DFT results

Q: What does DFT (r2SCAN) give for TiAg2Al5 in I4/mmm?
A: The V/N is 16.0 Å³ per atom.

Q: What does DFT (r2SCAN) give for Rb2SnNb4B8O24 in P1, triclinic?
A: The V/N is 13.9 Å³ per atom.

Q: What does r²SCANh give for Fe4Sb2O9 in Pbam, orthorhombic?
A: The V/N is 13.3 Å³ per atom.

Q: What does HSEsol give for Mg16Cd7GeSe8S16 in Pm, monoclinic?
A: The V/N is 24.2 Å³ per atom.

Q: What does DFT (r2SCAN) give for MgAuGa in Pnma, orthorhombic?
A: The V/N is 18.0 Å³ per atom.
Measurements on MgAuGa (P-62m) find a volume of 17.62 Å³/atom (296 K, diffraction).

Task: estimate the DFT (r2SCAN) result for KLaNb4O12 in Pmc21, orthorhombic.
Answer: V/N 13.3 Å³ per atom

Task: estimate the hybrid DFT (HSE06) result for RhGeF6 in P-1.
Answer: V/N 13.1 Å³ per atom

Q: What does DFT (r2SCAN) give for Fe2Co3P in P-3m1, trigonal?
A: The V/N is 11.2 Å³ per atom.

Q: What does r²SCAN+rVV10 give for PNF2 in Cmc21, orthorhombic?
A: The V/N is 13.2 Å³ per atom.
As measured, it has a volume of 14.20 Å³/atom (diffraction).

Task: estimate the DFT (r2SCAN) result for CaTa8O18F6 in Pmmm, orthorhombic.
Answer: V/N 14.2 Å³ per atom

Task: estimate the DFT-PBEsol result for Ca5YGe3 in Imm2, orthorhombic.
Answer: V/N 29.2 Å³ per atom

Task: estimate the DFT (r2SCAN) result for Pb12Ti11RuO35F in Fmm2, orthorhombic.
Answer: V/N 13.0 Å³ per atom

Q: What does r²SCAN+rVV10 give for SrCaNi2B2N2 in P21/m, monoclinic?
A: The V/N is 12.3 Å³ per atom.

Q: What does DFT (r2SCAN) give for BaBeSiO2F4 in P21?
A: The V/N is 14.2 Å³ per atom.

Q: What does r²SCAN+U give for CuV2O6 in P-1, triclinic?
A: The V/N is 12.3 Å³ per atom.

Q: What does DFT (r2SCAN) give for Y2ZnGa2O7 in Pnnm?
A: The V/N is 12.3 Å³ per atom.

Task: estimate the DFT (r2SCAN) result for SrW2O7 in P-1.
Answer: V/N 14.0 Å³ per atom

Q: What does DFT (r2SCAN) give for Ca2PdAu in P4/mmm?
A: The V/N is 22.6 Å³ per atom.

Task: estimate the DFT (r2SCAN) result for ThCu4Al8 in I4/mmm.
Answer: V/N 15.4 Å³ per atom

Q: What does DFT (r2SCAN) give for Hf2RuTl2 in I4/mmm, tetragonal?
A: The V/N is 21.5 Å³ per atom.

Q: What does DFT (r2SCAN) give for LiSi2N3 in Pbcn, orthorhombic?
A: The V/N is 9.8 Å³ per atom.

Q: What does DFT (r2SCAN) give for Na2Ag5CuO8 in P-4m2, tetragonal?
A: The V/N is 12.2 Å³ per atom.

Task: estimate the r²SCAN+rVV10 result for Li2GeSe3 in Cmc21, orthorhombic.
Answer: V/N 23.5 Å³ per atom

Task: estimate the r²SCAN+rVV10 result for Na7CuSi8O8N8 in P1, triclinic.
Answer: V/N 11.4 Å³ per atom

Q: What does DFT-PBEsol give for ScPd2 in P6222?
A: The V/N is 16.1 Å³ per atom.

Q: What does DFT (r2SCAN) give for Cd3Te2S in P3m1, trigonal?
A: The V/N is 31.8 Å³ per atom.

Q: What does DFT (r2SCAN) give for WPt2 in Cmcm?
A: The V/N is 15.2 Å³ per atom.

Q: What does DFT (r2SCAN) give for Pr8BiV4O20(AsO4)3 in I-42m?
A: The V/N is 15.0 Å³ per atom.

Task: estimate the r²SCAN+rVV10 result for chalcopyrite CuGaSe2.
Answer: V/N 21.6 Å³ per atom
In experiments on it, the volume is 21.76 Å³/atom (293 K, diffraction).

Task: estimate the r²SCAN+U result for PrNiF6 in P-1, triclinic.
Answer: V/N 11.4 Å³ per atom

Task: estimate the hybrid DFT (HSE06) result for HfSn2O4 in P42/mbc, tetragonal.
Answer: V/N 17.3 Å³ per atom

Q: What does DFT (r2SCAN) give for DySe2 in P4/nmm, tetragonal?
A: The V/N is 22.7 Å³ per atom.